Simulation summary

crystal, symmetry, system, method, remark, result, experimental value
TiZr2S2Se4, C2/m, +1.5% biaxial strain in the (010) plane, rVV10, -, frequency of the lowest Γ-point optical mode (negative values denote imaginary frequencies) -100.5 cm-1, -
Zr5Hg, "P4/mmm, No. 123", lattice fixed to that of Zr5Zn, HSE, -, mean density of states in a window of roughly ±0.2 eV centred on EF 1.059 states/eV per atom, -
BaAgAuGa2, "Imm2, No. 44", -, vdW-DF2, -, formation energy per atom -0.52 eV atom⁻¹, -
Zn2SiO4, I-42d, at 9 GPa, mTASK, -, computed electronic band gap 5.05 eV, "Zn2SiO4 (willemite, R-3) at ambient pressure: band gap 5.4 eV"
NbGe2, Fddd, -, PET-OMat-S (machine-learned potential), -, Hill-averaged shear modulus GH 91.38 GPa; E_Hill 225.6 GPa; isotropic Poisson ratio (VRH) 0.235; polycrystalline longitudinal sound velocity 5.753 km s⁻¹; transverse sound velocity vt of the polycrystalline aggregate 3.388 km s⁻¹; Debye temperature from elastic constants 438.6 K, -
K2Li2SnTe4, Fmm2, -, r²SCAN, -, directionally averaged hole effective mass (harmonic mean) 0.705 m₀, -
V4Si3GeS4, I-42m, -, rVV10, -, bulk modulus B0 132 GPa, -
SrIrCuZn, "R3m, No. 160", "-1.5% strain along [1-100], no Poisson relaxation", r²SCAN, without LO-TO splitting, highest optical phonon frequency at Γ 254 cm-1, -
MgHg2Te3, "Imm2, No. 44", 4 GPa, HSE, -, distance from Hg to its farthest first-shell neighbor 2.773 Å; ΔV/V -8.067 %, -
MgSeO4, "I-4, No. 82", -, HISS, -, mean atomic volume 19.5 A^3/atom, -
LuPd2Ag, P4/mmm, -, HSE, -, frequency of the lowest Γ-point optical mode (negative values denote imaginary frequencies) 98.79 cm-1, -
BeZnTeSe, P1, -, r²SCAN, -, static dielectric constant ε0 9.3, -
Ni3Pd, "Fmmm, No. 69", -, r²SCAN, -, mean atomic volume 11.7 A^3/atom, -
GeSi3, R3m, +1.6% biaxial strain in the (0001) plane, GFN1-xTB (tight binding), -, mean atomic volume 23.1 A^3/atom, -
CaPdAu, "Imma, No. 74", -, HSE12s, -, mean density of states in a window of roughly ±0.2 eV centred on EF 0.273 states/eV per atom, -
Al4P2AsSb, "Amm2, No. 38", -, r2SCAN+D3(BJ), -, directionally averaged hole effective mass (harmonic mean) 0.276 m₀, -
Mg2V3O8, "P63mc, No. 186", -, HISS, "doubtful: the cells may differ in a second way, such as a distortion that only some of them made, so their differences needn't come from the stated change", computed electronic band gap 3.61 eV, -
Ga2B3P5, "Imm2, No. 44", -, r²SCAN, -, a 3.436 Å; lattice constant b 17.56 Å; c lattice constant 4.876 Å; volumetric mass density 3.688 g/cm^3; mean nearest-neighbour distance 2.040 Å, -
Sc3TiRh2, "P4mm, No. 99", -, GGA-PBEsol, -, single-crystal elastic constant C33 103.7 GPa; single-crystal elastic constant C44 40.23 GPa; isotropic Poisson ratio (VRH) 0.360; polycrystalline longitudinal sound velocity 4.781 km s⁻¹; transverse sound velocity vt of the polycrystalline aggregate 2.236 km s⁻¹; Debye temperature from elastic constants 286.8 K, -
Ba2TlNbO6, "Fm-3m, No. 225", -, r²SCAN, -, average electron effective mass 0.33 m₀, -
La2Zn3Hg3Si2, "C2, No. 5", -, SevenNet-0 (machine-learned potential), -, formation energy per atom -0.36 eV atom⁻¹, -
KMg2Cd2As3, "R-3m, No. 166", -, GGA-PBEsol, -, formation energy per atom -0.44 eV atom⁻¹, -
bct In, -, uniaxial strain ε = -2% along [001], PET-OMat-S (machine-learned potential), -, mean atomic volume 27.4 A^3/atom, unstrained In (I4/mmm): volume 26.14 Å³/atom (diffraction)
SiO2, "Pna21, No. 33", -, PBEsol+D3(BJ), -, computed lowest direct band-gap energy E_dir 5.941 eV, "SiO2 (P42/mnm): optical gap 8.75 eV (single crystal, 290 K, optical absorption threshold)"